{"formula": "L12 FeNi3", "sg": "Pm-3m", "xc": "optB88-vdW", "net spin moment [μ_B/atom]": 1.19, "experimental value": "saturation moment per atom = 1.183 μB (magnetic induction)"}
{"formula": "PdAg2O2", "sg": "Immm", "case": "single point on the r2SCAN geometry", "xc": "G0W0 and the Wannier-Mott model, for the lowest exciton, which may be dark or indirect", "remark": "estimated for the indirect exciton, with the direct one at 1.61 eV, and with the binding by the Wannier–Mott model", "calculated optical gap [eV]": 0.81}
{"formula": "CdK3B5O10", "sg": "P21/c", "xc": "BLYP", "remark": "it relaxed far from the starting structure", "a-axis lattice constant [Å]": 8.000, "b-axis lattice constant [Å]": 19.780, "length of lattice vector c [Å]": 8.668, "angle between the a and c axes [deg]": 120.86}
{"formula": "LiN3", "sg": "C2/m", "xc": "SCAN", "E_form [eV per atom]": -0.18, "experimental value": "formation enthalpy = 10.8 kJ/mol (298 K)"}